Q: What does HSE06 give for Tl5Se2Br (I4/mcm)?
A: The calculated bandgap energy is 0.52 eV.

Task: estimate the r2SCAN+rVV10 result for TlGeSbO6 (P312, trigonal).
Answer: calculated bandgap energy 1.22 eV

Task: estimate the HSE06 result for La2LuScO6 (C2/m, monoclinic).
Answer: calculated bandgap energy 5.48 eV

Q: What does HSE06 give for Cs3GaSe3 (P21/c)?
A: The calculated bandgap energy is 3.26 eV.

Task: estimate the r2SCANh result for ScAlCO (R-3m, rhombohedral).
Answer: calculated bandgap energy 1.17 eV

Task: estimate the DD-r2SCANH with spin-orbit coupling result for rock-salt rubidium chloride.
Answer: calculated bandgap energy 8.67 eV
As measured, it has a band gap of 8.2 eV (NaCl type).

Task: estimate the DD-r2SCANH with spin-orbit coupling result for TaO(AsO4) (Pnma, orthorhombic).
Answer: calculated bandgap energy 6.07 eV

Task: estimate the HSE06 result for tetragonal silver tetraiodomercurate(II).
Answer: calculated bandgap energy 2.20 eV
Experiment gives Ag2HgI4 (I-4) a band gap of 2.45 eV (nanostructure, diffuse reflectance).